DFT-PBE gives HfV3O8 [Immm] a density of 5.969 g/cm³, a mean distance to the nearest neighbour of 1.944 Å, a lattice constant a of 5.925 Å, a lattice constant b of 6.523 Å, a lattice constant c of 6.612 Å and a mean distance from the V site to its 6 nearest neighbours of 1.946 Å. HSE06@PBE predicts that tetragonal Rb₃HI₂ [No. 123] has a calculated band gap of 4.18 eV. SCAN predicts that rhombohedral TaVCSi [No. 160] has a density of states within about 0.2 eV of the Fermi level of 0.880 states/eV per atom and a mean Fermi velocity of 3.546 10⁵ m/s. PET-OMat-S (machine-learned potential) predicts that ferroelectric sodium nitrite has a volume of 13.9 Å³ per atom. When it is measured, the volume is 13.92 Å³/atom (diffraction). PBE+U predicts that orthorhombic CoCrNiO₄ [No. 74] has a lattice constant a of 5.812 Å, a lattice constant b of 6.053 Å and a lattice constant c of 8.093 Å. SCAN gives IrIn6Sn2O8 [Fm-3m] (remark: doubtful: it includes the strain energy of another functional's geometry) an energy of formation of -1.43 eV per atom. DFT-PBEsol gives TaNbP2 [Imm2] (-3% biaxial strain in the (010) plane) a longest distance from P to its first shell of neighbours of 2.505 Å and a strain normal to the (010) plane of 2.756 %. revPBE+D3 gives trigonal Te [P3121] a volume of 33.0 Å³ per atom. In experiments on it, the volume is 33.99 Å³/atom (diffraction).